| formula | space group | case | experiment | method | remark | result |
|---|---|---|---|---|---|---|
| Ta3Ni8Al | R3m | - | - | PBEsol | - | average DOS within approximately ±0.4 eV of the Fermi level 1.008 states/eV per atom |
| CaCr4O8 | R-3m | - | - | PBEsol | - | average DOS within approximately ±0.4 eV of the Fermi level 0.497 states/eV per atom; spin polarization near the Fermi level 99.88 %; largest local spin magnetic moment μ_spin 2.552 μB |
| TaW3S2Se6 | Pm | +1.5% uniaxial strain along [001] | - | GFN1-xTB (tight binding) | - | average DOS within approximately ±0.4 eV of the Fermi level 0.277 states/eV per atom; E(ε) − E(0) 0.864 meV/atom; uniaxial stress (tension positive) 1.002 GPa |
| ZrTi7N4 | Amm2 | -1% uniaxial strain along [001] | - | PBE | - | average DOS within approximately ±0.4 eV of the Fermi level 0.530 states/eV per atom; E(ε) − E(0) 1.401 meV/atom; uniaxial stress (tension positive) -3.603 GPa |
| cubic antiperovskite Mn3ZnC | - | no spin | - | PBEsol | - | average DOS within approximately ±0.4 eV of the Fermi level 1.629 states/eV per atom |
| Ba4ScSbTa2O12 | P4/mmm | - | - | r²SCAN | - | average DOS within approximately ±0.4 eV of the Fermi level 0.127 states/eV per atom |
| Ru3RhCo2Al6 | Cm | -3.6% biaxial strain in the (001) plane | - | PBE | doubtful | average DOS within approximately ±0.4 eV of the Fermi level 0.432 states/eV per atom |
| Na9Ga4 | Cmcm | -1.5% biaxial strain in the (001) plane | - | r²SCAN | doubtful | average DOS within approximately ±0.4 eV of the Fermi level 0.391 states/eV per atom |
| Hf2TiN3 | C2/m | -2% uniaxial strain along [001] | - | WC | - | average DOS within approximately ±0.4 eV of the Fermi level 0.335 states/eV per atom; E(ε) − E(0) 5.430 meV/atom; uniaxial stress (tension positive) -8.230 GPa |
| Mn3Co2PtGe6 | Cmmm | - | - | optB88-vdW | - | average DOS within approximately ±0.4 eV of the Fermi level 0.555 states/eV per atom; spin polarization near the Fermi level 8.41 %; largest local spin magnetic moment μ_spin 2.007 μB |
| neodymium antimonide (NdSb) | I4/mmm | +4.5% shear strain between [100] and [001] | unstrained NdSb (antiferromagnetic phase of rock salt structure, Fm-3m): ordered moment = 2.9 μB (for Nd) | PBEsol | - | average DOS within approximately ±0.4 eV of the Fermi level 2.782 states/eV per atom; largest local spin magnetic moment μ_spin 3.006 μB; E(ε) − E(0) 2.646 meV/atom; shear stress 0.602 GPa |
| MnMoP2 | P-6m2 | at 3 GPa | - | LDA | - | average DOS within approximately ±0.4 eV of the Fermi level 0.499 states/eV per atom; largest local spin magnetic moment μ_spin 1.709 μB |